[GGA-PBEsol] TiAlW4 in Cmme, superlattice period 2 + 2: density of electronic states g(E) within roughly 0.4 eV on either side of the Fermi level = 0.706 states/eV per atom
[DFT-LDA] Pd2CoNiGe2Si2 in Pm, superlattice period 2 + 2 (remark: doubtful: the average over energy may be far from the value at the Fermi level itself, and can even change the other way): density of electronic states g(E) within roughly 0.4 eV on either side of the Fermi level = 0.315 states/eV per atom
[r²SCAN] Co in Fm-3m: density of electronic states g(E) within roughly 0.4 eV on either side of the Fermi level = 0.727 states/eV per atom, spin polarization P close to the Fermi level = -65.29 %, maximum local spin moment = 1.907 μ_B; vs measured: Co (cubic close-packed (fcc), nanocrystalline, Fm-3m): ordered moment 1.8 μB (film, 21.6 nm, for Co, 300 K, SQUID magnetometry)
[GGA-PBEsol] TaW2 in Fmmm: density of electronic states g(E) within roughly 0.4 eV on either side of the Fermi level = 0.477 states/eV per atom
[DFT-LDA] Cu2NiSn in Cmcm: density of electronic states g(E) within roughly 0.4 eV on either side of the Fermi level = 0.423 states/eV per atom
[GGA-PBE] MoWGe2Si2 in P4mm, 2 + 2 superlattice: density of electronic states g(E) within roughly 0.4 eV on either side of the Fermi level = 0.189 states/eV per atom
[revPBE] Zr3O in P6322: density of electronic states g(E) within roughly 0.4 eV on either side of the Fermi level = 0.681 states/eV per atom
[DFT-LDA] NbCrAlC in P63mc: density of electronic states g(E) within roughly 0.4 eV on either side of the Fermi level = 0.584 states/eV per atom
[r2SCAN+rVV10] YAuGe in P63mc (remark: doubtful): density of electronic states g(E) within roughly 0.4 eV on either side of the Fermi level = 0.164 states/eV per atom
[DFT-LDA] Hf2N in P42/mnm: density of electronic states g(E) within roughly 0.4 eV on either side of the Fermi level = 0.428 states/eV per atom
[GGA-PBEsol] Li2F in P-3m1: density of electronic states g(E) within roughly 0.4 eV on either side of the Fermi level = 0.135 states/eV per atom
[r2SCAN+rVV10] Ni2SeS in P-3m1, 2 + 2 superlattice: density of electronic states g(E) within roughly 0.4 eV on either side of the Fermi level = 0.717 states/eV per atom
[GGA-PBE] ordered AlAs0.5P0.5 in Pmmn, superlattice period 2 + 2: density of electronic states g(E) within roughly 0.4 eV on either side of the Fermi level = 0.321 states/eV per atom
[r²SCAN] Pd4SnPbGe2 in P21, 2 + 2 superlattice: density of electronic states g(E) within roughly 0.4 eV on either side of the Fermi level = 0.286 states/eV per atom
[PBE+D3(BJ)] MoTaSe4 in P-6m2: density of electronic states g(E) within roughly 0.4 eV on either side of the Fermi level = 0.361 states/eV per atom
[SCAN] silver subfluoride (Ag2F) in P-3m1: density of electronic states g(E) within roughly 0.4 eV on either side of the Fermi level = 0.112 states/eV per atom
[DFT-LDA] VSnSe4 in P2/m: density of electronic states g(E) within roughly 0.4 eV on either side of the Fermi level = 0.615 states/eV per atom, spin polarization P close to the Fermi level = 13.53 %, maximum local spin moment = 0.339 μ_B
[r²SCAN] Co2Ni2CuPd in P3m1, 1 + 1 superlattice: density of electronic states g(E) within roughly 0.4 eV on either side of the Fermi level = 0.979 states/eV per atom, spin polarization P close to the Fermi level = -68.73 %, maximum local spin moment = 2.061 μ_B
[SCAN] ordered MgCu2Sn0.5Si0.5 in P-3m1, superlattice period 2 + 2: density of electronic states g(E) within roughly 0.4 eV on either side of the Fermi level = 0.207 states/eV per atom
[optB88-vdW] PtPdTe2SeS in Pm, 2 + 2 superlattice: density of electronic states g(E) within roughly 0.4 eV on either side of the Fermi level = 0.400 states/eV per atom
[rVV10] TaMo2 in Fmmm: density of electronic states g(E) within roughly 0.4 eV on either side of the Fermi level = 0.563 states/eV per atom
[GGA-PBE] InSn in P4/mmm, superlattice period 3 + 3: density of electronic states g(E) within roughly 0.4 eV on either side of the Fermi level = 0.558 states/eV per atom, orientationally averaged unscreened plasma frequency = 8.491 eV, basal-plane Drude plasma energy ħω_p = 8.713 eV, intraband plasma energy for polarisation parallel to the c axis = 8.028 eV, directionally averaged resistivity–mean free path product = 8.461 10⁻¹⁶ Ω m², (ρλ)_ab = 7.808 10⁻¹⁶ Ω m²
[PBE+D3(BJ)] InGaPBi in P3m1: density of electronic states g(E) within roughly 0.4 eV on either side of the Fermi level = 0.309 states/eV per atom
[GGA-PBEsol] PdPtBiSn in P3m1, superlattice period 1 + 1: density of electronic states g(E) within roughly 0.4 eV on either side of the Fermi level = 0.428 states/eV per atom